Calculated properties

LiZn (space group #123) | PBE | atomic volume: 14.8 Å3/atom [measured: LiZn (Fd-3m): volume 15.14 Å³/atom (diffraction)]
YPt3 (space group Pm-3m), on the lattice of ScPt3 | rSCAN | electronic density of states near the Fermi level (within about 0.2 eV): 0.573 states/eV per atom | average v$_F$: 4.671 10⁵ m/s
Ni3Cu3Sn2 (space group Pm), +4.5% shear strain between [010] and [001] | PBE | calculated band-gap energy: 0.00 eV
Ti$_6$GaSb (space group #187), external pressure of 7.5 GPa | LDA | electronic density of states near the Fermi level (within about 0.2 eV): 0.987 states/eV per atom
WZ aluminum arsenide, -3% (10-10) biaxial strain, out-of-plane dimension fixed | PBEsol | frequency of the lowest Γ-point optical mode (negative values denote imaginary frequencies): 54.93 cm-1
Na$_2$V$_3$Cl$_8$ (space group #166) | SevenNet-0 (machine-learned potential) (remark: not the ground state; without LO-TO splitting) | highest phonon wavenumber at q = 0 (without LO–TO splitting): 255 cm-1
Ge$_2$Cr$_2$O$_5$ (space group #164) | LDA | electronic density of states near the Fermi level (within about 0.2 eV): 0.538 states/eV per atom | electron spin polarization in an energy window around E$_F$: 65.82 % | largest atomic spin magnetic moment: 2.076 Bohr magnetons
InAu$_7$O$_4$ (space group #12) | r2SCAN (remark: doubtful) | directionally averaged hole effective mass (harmonic mean): 1.056 m_0
Mg7SeTe6 (space group R-3m) | LDA | atomic volume: 25.0 Å3/atom
ordered Ga$_{0.25}$Al$_{0.75}$N (space group #6), +2% (010) biaxial strain, out-of-plane dimension fixed | HSE06@PBE | calculated direct gap E$_g$,dir: 4.456 eV [measured: Ga0.25Al0.75N (alloy, wurtzite, P63mc): band gap 5.25 eV (film, 300 K, deep-UV photoluminescence)]
BaIn$_2$Al$_2$ (space group #44) | PBEsol | atomic volume: 26.0 Å3/atom
ordered GeS$_{0.5}$Te$_{0.5}$ (space group #123) | PET-OMAD-S (machine-learned potential) | atomic volume: 22.7 Å3/atom
Ru2IrNi (space group P3m1) | PET-OMat-S (machine-learned potential) (remark: without LO-TO splitting) | highest phonon wavenumber at q = 0 (without LO–TO splitting): 268 cm-1
TlAlSSe (space group #160), +2.25% (0001) biaxial strain, out-of-plane dimension fixed | PET-OMat-S (machine-learned potential) | frequency of the lowest Γ-point optical mode (negative values denote imaginary frequencies): 32.85 cm-1
zirconium tetrachloride (space group #13), external pressure of 2 GPa | LDA | atomic volume: 22.8 Å3/atom [measured: ZrCl4 (P2/c) at ambient pressure: volume 27.82 Å³/atom (diffraction)]
cubic PbTiO3 (space group Pm-3m) | SevenNet-l3i5 (machine-learned potential) | frequency of the lowest Γ-point optical mode (negative values denote imaginary frequencies): -187.6 cm-1